Simulation summary

| compound | symmetry | theory | incompressibility [GPa] | experiment |
|---|---|---|---|---|
| ordered Mg0.25Cd0.75Te | I-42m | PET-OMAD-S (machine-learned potential) | 38 | - |
| Hf3TiIn | Imm2 | MACE-MPA-0 (machine-learned potential) | 105 | - |
| MoB2 (molybdenum diboride) | P6_3/mmc | HSE06 | 327 | MoB2 (R-3m): bulk modulus = 314 GPa (powder, synchrotron XRD in diamond anvil cell to 24.1 GPa) |
| CaCu2Ag2 | I4/mmm | PBEsol | 81 | - |
| ZnIn2ZrN4 | I-4 | PBEsol | 144 | - |
| ZrHf2CuN | P4/mmm | PBEsol | 167 | - |
| TaGeSe2 | P-6m2 | PBEsol | 73 | - |
| GaIBr | C2/m | rVV10 | 14 | - |